Computed values

Crystal & Symmetry & System & Theory & Remark & Result & measured \\
\hline
epsilon-InSe & - & cadmium on the indium site (CdIn) (site 2 of 2), substitution level 1/16 & r2SCAN+D3(BJ) & doubtful & ΔE$_{sub}$ 0.85 eV & - \\
Cu2P & - & (111) film, about 12 Å thick & DFT-PBEsol & - & density of states within about 0.2 eV of the Fermi energy 0.439 states/eV per atom & - \\
monoclinic Mo$_3$Ta(100) & C2/m & 6.3 Å thick & DFT-r2SCAN & - & surface energy per unit area 3.58 J/m2 & - \\
monoclinic Au$_2$Ni$_4$Sn$_7$(100) & C2/m & 13.2 Å thick & DFT-r2SCAN & - & E$_{vac}$ − E$_F$ 4.55 eV & - \\
triclinic PtSe$_4$Te & P$\bar{1}$ & two-dimensional crystal, 1 ML & optB88-vdW & - & calculated bandgap energy 0.67 eV & - \\
tetragonal AgBa$_2$IrN & P4/mmm & boron on the nitrogen site (BN), substitution level 1/6 & DFT-r2SCAN & - & a 5.812 Å; lattice parameter c 3.828 Å; average nearest-neighbor distance at the 2-coordinate dopant site 1.975 Å; relative change in mean atomic volume 1.698 % & - \\
rutile O$_2$Ti & - & - & r2SCAN+rVV10 & doubtful: it includes the strain energy of another functional's geometry & formation energy per atom -3.39 eV/atom & formation enthalpy = -943.9 kJ/mol (298 K, CODATA review of thermochemical data) \\
tetragonal AlNiTi$_2$(100) & I4/mmm & 8.2 Å thick & DFT-r2SCAN & - & E$_{vac}$ − E$_F$ 4.16 eV & - \\
BaTa2O6 & C2/m & W substituting for Ta, 1 in 12 & DFT-HSE06 & - & calculated largest energy gap near the Fermi level 3.136 eV; calculated highest occupied to lowest unoccupied eigenvalue gap 2.054 eV; net spin magnetization integrated over the cell 1 μB & undoped BaTa2O6 (orthorhombic): band gap = 4.1 eV \\
trigonal CoRhRu & P3m1 & neutral antisite rhodium on the ruthenium sublattice (RhRu), simulation box of 27 atoms & DFT-PBEsol & - & density of states within about 0.4 eV of the Fermi energy 1.288 states/eV per atom; spin polarisation near the Fermi level -9.18 %; largest on-site spin moment 1.486 μB & - \\
monoclinic Ge$_{11}$PbRh$_{16}$Si$_4$ & Cm & - & TM & - & density of states within about 0.4 eV of the Fermi energy 0.441 states/eV per atom & - \\
SrAl4O7 & C2/c & Cd substituting for Al (site 1 of 2), 1 in 16 & DFT-PBEsol & - & net spin magnetization integrated over the cell 1 μB; largest on-site spin moment 0.186 μB & - \\